{"compound": "tetragonal Fe₄P₂Sc", "space_group": "P4₂/mnm", "method": "MACE-MPA-0 (machine-learned potential)", "volume [Å³/atom]": 12.2}
{"compound": "cubic RhTeY", "space_group": "F4̄3m", "method": "hybrid DFT (HSE06)", "volume [Å³/atom]": 22.6}
{"compound": "orthorhombic AlY₄Zn₅", "space_group": "Amm2", "method": "DFT (r2SCAN)", "volume [Å³/atom]": 21.6}
{"compound": "Sn5SSe4", "space_group": "C2/m", "method": "DFT (r2SCAN)", "volume [Å³/atom]": 26.7}
{"compound": "hexagonal indium phosphide", "space_group": "P6₃/mmc", "method": "DFT (r2SCAN)", "volume [Å³/atom]": 21.1, "measured": "InP (F-43m): volume = 25.03 Å³/atom (diffraction)"}
{"compound": "monoclinic AlAsGa₂In₂P₄", "space_group": "Cm", "method": "PET-OMAD-S (machine-learned potential)", "volume [Å³/atom]": 22.6}
{"compound": "tetragonal Al₅RhRu₄", "space_group": "P4/m", "method": "DFT (r2SCAN)", "volume [Å³/atom]": 13.2}
{"compound": "monoclinic O₈Pt₃Zn₂", "space_group": "C2/m", "method": "MACE-MPA-0 (machine-learned potential)", "volume [Å³/atom]": 12.0}
{"compound": "tetragonal Pd₂PtTl", "space_group": "P4/mmm", "method": "MACE-MPA-0 (machine-learned potential)", "volume [Å³/atom]": 17.4}
{"compound": "Cu2HgGeTe2S2", "space_group": "Fmm2", "method": "WC", "volume [Å³/atom]": 24.0}
{"compound": "monoclinic CuPt₅", "space_group": "C2/m", "method": "DFT (PBEsol)", "volume [Å³/atom]": 14.5}
{"compound": "monoclinic Ga₂S₃Te₂", "space_group": "C2/m", "method": "rev-vdW-DF2", "volume [Å³/atom]": 25.6}